Simulation summary

formula  space group  system  theory  remark  result  experimental value
Sn2Ge3Se4Te  No. 8  -  r²SCAN+SOC  doubtful  directionally averaged hole effective mass (harmonic mean) 0.316 m_e  -
Mn6Fe4CoGe  No. 38  -  PET-OMat-S (machine-learned potential)  -  bulk modulus B_0 166 GPa  -
Ni4InSn6  I-42m  (001) surface, 14.1 Å film  SCAN+rVV10  -  average DOS within approximately ±0.2 eV of the Fermi level 0.441 states/eV per atom  -
wurtzite-derived Zn2PN3  -  Ge on the P site (Ge_P), 1 in every 6 substituted  PBEsol  -  energy of substitution 3.0 eV  -
MoO3-II  P21/m  Cd substituting for Mo, 1 in 8  r²SCAN  -  calculated largest spacing between adjacent energy levels near the Fermi level 0.949 eV; calculated HOMO-LUMO energy gap ΔE_HL 0.769 eV  undoped MoO3 (orthorhombic alpha-MoO3, Pnma): band gap = 3.2 eV
Zr5TiC6(100) surface  No. 12  20.8 Å thick film  HISS  doubtful: it includes the strain energy of another functional's geometry  surface energy γ 1.7 J m-2  -
Pt7In  No. 225  Ge on the In site (Ge_In), 1 in every 4 substituted  PBEsol  -  energy of substitution 0.2 eV  -
Ni2GeO4  I41/amd  -  SOGGA  -  maximum atom-resolved spin moment 1.540 μ_B  Ni2GeO4 (spinel, Fd-3m): ordered moment = 2.2 μB (for Ni, neutron diffraction)